DFT results

According to r²SCAN, Zr2WVO8 (Cmmm) has a volume of 12.0 Å3/atom.
At the GGA-PBEsol level, gaspéite (NiCO₃) (+3% shear strain between [11-20] and [1-100]) shows a maximum atom-resolved spin moment of 1.508 μB, an E(ε) − E(0) of 2.481 meV atom⁻¹ and a shear stress component of 3.018 GPa. As measured, NiCO3 (R-3c) has an ordered moment of 1.9 μB (for Ni, at 4.5 K, by neutron diffraction, on a powder).